DFT results

compound  symmetry  case  measured  theory  remark  result
corundum-type Rh2O3  -  -  Rh2O3 (phase not stated): formation enthalpy = -91.5 kcal/mol (298 K)  the RPA on formation and cohesion (on r2SCAN's orbitals)  -  RPA cohesive energy 4.54 eV atom⁻¹; RPA-calculated E_form -0.81 eV atom⁻¹
Sr2H2ICl  P4mm, #99  -  -  HSE06  -  calculated minimum vertical gap between the valence and conduction bands 4.98 eV
Na2GeO3  Cmc2_1, #36  -  -  r2SCAN  -  shear modulus 30 GPa; Young's modulus 78 GPa
AsTe2  C2/m, #12  -  -  vdW-DF-cx  -  formation energy 0.04 eV atom⁻¹
TlSe-type InTe  -  (110)-oriented surface  -  r2SCAN  -  valence band maximum below the vacuum level 4.37 eV
BaIn4Te7  Pmn21  (001) surface  -  r2SCAN  -  surface energy 0.30 J m⁻²
ilmenite KSbO3  -  -  -  diffusion Monte Carlo on cohesion (with LDA's fixed nodes)  -  diffusion Monte Carlo cohesive energy 4.23 eV atom⁻¹
Ti2Mn3Si  P6_3/mmc, #194  (21-30)-oriented surface  -  r2SCAN  -  surface energy 2.16 J m⁻²
Sr8Bi4O17  Cm, #8  (100)-oriented surface  -  r2SCAN  perhaps lowered by a distortion  surface energy 0.70 J m⁻²
gamma-BaAlF5  -  -  -  r2SCAN+rVV10  -  net magnetic moment μ 0.00 Bohr magnetons per atom
Li5GaF8  Cmmm, #65  -  -  HSE06  -  calculated minimum vertical gap between the valence and conduction bands 9.47 eV; calculated Eg^SOC 9.34 eV
ordered LiTe0.5S1.5  P2_1/c, #14  (011)-oriented surface  -  r2SCAN  -  surface energy 0.20 J m⁻²
CoB  Pnma  -  -  r2SCAN  -  formation energy -0.29 eV atom⁻¹
YNb2O5N  Pnma  -  -  HSE06  -  calculated minimum vertical gap between the valence and conduction bands 3.36 eV
Nb3S4  P6_3/m, #176  -  -  r2SCAN  -  shear modulus 53 GPa; Young's modulus 134 GPa
Sr(H2PO2)2  C2/c, #15  -  -  r2SCAN  -  formation energy -1.63 eV atom⁻¹
Sb2TeI  R-3m, #166  (0001)-oriented surface  -  r2SCAN+rVV10  -  valence band maximum below the vacuum level 4.67 eV
Sc3Fe7B2  P63/mmc  -  -  r2SCAN  -  maximum local magnetic moment 2.64 μB; magnetization 0.97 T; absolute spin polarisation at the Fermi level 5 %; energy by which FM order is favored over the best competing order 19 meV per magnetic atom
ordered ZnSe0.2S0.8  I-4m2, #119  -  -  HSE06  -  calculated band gap Eg 3.05 eV
chalcopyrite CuAlS2  -  -  volume = 18.38 Å³/atom (diffraction), bulk modulus = 94 GPa (chalcopyrite)  AFQMC on the volume (with the RPA's size correction)  -  V_AFQMC 18.49 A^3/atom; relative change in cell volume on going from DFT to auxiliary-field QMC 0.7 %; auxiliary-field QMC bulk modulus B 84 GPa
barium monoferrite (BaFe2S4)  I4/m, #87  -  -  r2SCAN  -  calculated band gap Eg 1.25 eV
Cr2Mn3Ga  P4/mmm, #123  -  -  OFR2  -  V/N 11.2 A^3/atom
MgMnF6  R-3, #148  -  -  r2SCAN+U  -  shear modulus 38 GPa; Young's modulus 82 GPa
RbNa2P  Fm-3m, #225  -  -  r2SCAN+rVV10  -  shear modulus 14 GPa; Young's modulus 35 GPa